Calculations on a Pb dopant on a Sn site in TiSnTaSe₆ (P3m1) (1/4 substitution) with HSEsol yield a density of states within about 0.4 eV of the Fermi energy of 0.243 states/eV per atom.
With LDA, we obtain for Hf2Se3Te (Pm) (remark: doubtful: it includes the strain energy of another functional's geometry) a formation energy of -1.18 eV/atom.
Calculations on a Si dopant on an Au site in A15 Ti₃Au (1/8 substitution) with r²SCAN yield a substitution energy E_sub of -0.38 eV.
With HSE06+D3(BJ), we obtain for a two-dimensional (2D) nanosheet of Ga₆Te₂Se₃S (Cm) (1L) a calculated lowest direct bandgap of 2.655 eV.
Calculations on the (111) surface of Mg2RuH6 (Fm-3m) (3.8 Å film) with r²SCAN yield an ionization potential (IP) of 5.46 eV.
Calculations on a neutral S vacancy in Sb4Te2S (R-3m) (28-atom cell) with LDA yield a calculated electronic gap between occupied and empty levels of 0.000 eV.
With revTPSS, we obtain for the (001) face of AlSiP₃ (Pnma) (slab thickness = 6.1 Å) a CBM depth below vacuum of 3.92 eV.
With r²SCAN, we obtain for a neutral Li interstitial in Ba2MgP2 (Ibam) (30-atom cell) a largest displacement magnitude among host-lattice atoms of 0.336 Å.
With HSE06, we obtain for the (001) surface of SrZnGa2 (Cmcm) (6.7 Å film) (remark: doubtful: it includes the strain energy of another functional's geometry) a surface energy γ of 0.58 J/m².
With HSE06+D3, we obtain for Hf₂ZrS₃Se₃ (Cm) a calculated band-gap energy of 1.30 eV.
With r²SCAN+D4, we obtain for the neutral H interstitial in InGaAl₃P₅ (Cm) (30-atom cell, chemical potentials of the pure elements) (remark: doubtful: it includes the strain energy of another functional's geometry) an E_form of 1.91 eV.
With PBEsol, we obtain for a Si dopant on an O site (6-fold site) in hexagonal lanthanum oxide (11.1% Si doping) (remark: doubtful: two programs disagree under PBEsol) a largest single-site spin moment (m_max) of 0.828 μ_B.
With r²SCAN, we obtain for the (100) face of SrPdAuSn₂ (P4/nmm) (slab thickness = 9.3 Å) a vacuum work function of 4.01 eV.
Calculations on a neutral Bi vacancy (site 2 of 4) in Ca4Ag3Bi8 (P-4m2) (30-atom cell, from the pure elements) with BEEF-vdW (remark: doubtful: it includes the strain energy of another functional's geometry) yield an E_form of 0.13 eV.
Calculations on Fr₅Br₂I₃ (C2/m) with HISS+SOC yield a m_e* of 0.33 mₑ.
With HSE06, we obtain for a Sb dopant on an Ag site in delafossite silver indium oxide (1/7 substitution) a calculated max. energy gap near E_F of 0.810 eV, a calculated electronic gap between occupied and empty levels of 0.703 eV and a M_tot per cell of 2 μ_B. In experiments on undoped AgInO2 (3-layer polytype, R-3m), the band gap is 2.05 eV (powder, diffuse reflectance).